Computed values

formula	space group	method	remark	result	observed
V2O2Se	No. 139	MACE-MPA-0 (machine-learned potential)	-	Voigt–Reuss–Hill shear modulus 70.87 GPa; Young's modulus (Voigt–Reuss–Hill average) 183.0 GPa; c11 214.5 GPa; c12 115.2 GPa; c13 83.32 GPa; c33 332.8 GPa	-
ScInN2	P3m1	MACE-MPA-0 (machine-learned potential)	-	Voigt–Reuss–Hill shear modulus 44.62 GPa; Young's modulus (Voigt–Reuss–Hill average) 118.0 GPa; c11 187.0 GPa; c12 96.30 GPa; c13 73.36 GPa; c33 146.9 GPa	-
Pb2Hg2SeTe3	No. 8	PET-OMAD-S (machine-learned potential)	-	Voigt–Reuss–Hill shear modulus 8.02 GPa; Young's modulus (Voigt–Reuss–Hill average) 22.32 GPa; isotropic Poisson ratio (VRH) 0.392; polycrystalline P-wave velocity 2.401 km s⁻¹; transverse elastic wave velocity in the polycrystal 1.012 km s⁻¹; Debye temperature from elastic constants 105.3 K	-
Mg5S3SeTe	No. 160	PET-OMat-S (machine-learned potential)	-	Voigt–Reuss–Hill shear modulus 17.31 GPa; Young's modulus (Voigt–Reuss–Hill average) 46.20 GPa; c11 73.66 GPa; c12 34.34 GPa; c13 30.17 GPa; c33 83.13 GPa	-
CuPt-ordered In0.5Ga0.5As	No. 160	MACE-MPA-0 (machine-learned potential)	-	Voigt–Reuss–Hill shear modulus 22.91 GPa; Young's modulus (Voigt–Reuss–Hill average) 60.10 GPa; relative energy vs. the Cm polymorph 12.90 meV per atom; isotropic Poisson ratio (VRH) 0.312; Vickers hardness (empirical model) 3.459 GPa; polycrystalline P-wave velocity 4.023 km s⁻¹	-
InGa2AlO6	No. 146	SevenNet-0 (machine-learned potential)	-	Voigt–Reuss–Hill shear modulus 75.87 GPa; Young's modulus (Voigt–Reuss–Hill average) 200.2 GPa; c11 324.2 GPa; c12 156.6 GPa; c13 110.0 GPa; c33 275.2 GPa	-
MnCoIr	No. 74	SevenNet-l3i5 (machine-learned potential)	not the ground state	Voigt–Reuss–Hill shear modulus 80.70 GPa; Young's modulus (Voigt–Reuss–Hill average) 207.3 GPa; isotropic Poisson ratio (VRH) 0.284; polycrystalline P-wave velocity 4.662 km s⁻¹; transverse elastic wave velocity in the polycrystal 2.560 km s⁻¹; Debye temperature from elastic constants 354.6 K	-
Ti4InAlN2	No. 187	MACE-MPA-0 (machine-learned potential)	-	Voigt–Reuss–Hill shear modulus 97.16 GPa; Young's modulus (Voigt–Reuss–Hill average) 239.2 GPa; c11 273.3 GPa; c12 76.75 GPa; c13 79.78 GPa; c33 318.6 GPa	-
NbMo	Cmmm	MACE-MPA-0 (machine-learned potential)	-	Voigt–Reuss–Hill shear modulus 75.91 GPa; Young's modulus (Voigt–Reuss–Hill average) 206.8 GPa; relative energy vs. the R-3m polymorph -315.5 meV per atom; isotropic Poisson ratio (VRH) 0.362; polycrystalline P-wave velocity 6.135 km s⁻¹; transverse elastic wave velocity in the polycrystal 2.851 km s⁻¹	-
PtNi3GeSi	P3m1	PET-OMat-S (machine-learned potential)	-	Voigt–Reuss–Hill shear modulus 48.61 GPa; Young's modulus (Voigt–Reuss–Hill average) 134.5 GPa; c11 286.0 GPa; c12 198.6 GPa; c13 139.6 GPa; c33 237.8 GPa	-
In7P3Sb4	No. 44	MACE-MPA-0 (machine-learned potential)	-	Voigt–Reuss–Hill shear modulus 19.54 GPa; Young's modulus (Voigt–Reuss–Hill average) 51.75 GPa	-
wurtzite InN	No. 186	r2SCAN	-	Voigt–Reuss–Hill shear modulus 56.53 GPa; Young's modulus (Voigt–Reuss–Hill average) 149.4 GPa; c11 224.4 GPa; c12 111.4 GPa; c13 90.55 GPa; c33 224.2 GPa	C12 104 GPa (298 K); InN (P63mc): C11 225 GPa (film, grazing-incidence inelastic x-ray scattering), C13 108 GPa (film, grazing-incidence inelastic x-ray scattering), C33 265 GPa (film, grazing-incidence inelastic x-ray scattering)